With PBE0@PBE, we obtain for a nanosheet of Ge2SSe in P21/m (1 ML) a theoretical energy band gap of 2.42 eV. In the lab, bulk Ge2SSe (alloy, Pnma) shows a band gap of 1.28 eV (optical absorption). Calculations on a film with its surfaces parallel to the (111) planes of Mg3Cd (thickness t ≈ 8 Å) with LDA (remark: doubtful) yield a mean density of states in a window of roughly ±0.2 eV centred on EF of 0.546 states/eV per atom.